First-principles data

With r2SCAN+rVV10, we obtain for cesium tetrafluoroaurate [I4/mcm] a volume of 20 Å³/atom.
When Cd2AsCl2 (P21/c) is measured, the volume is 25.63 Å³/atom (diffraction). Calculations on Cd2AsCl2 [P21/c] with r2SCAN+rVV10 yield a volume of 25 Å³/atom.
Calculations on Cs2Ca(TeO3)2 [R-3m] with r²SCAN yield a volume of 21 Å³/atom.
With GGA-PBE, we obtain for Li6CoAl3 [P4/mmm] a volume of 16 Å³/atom.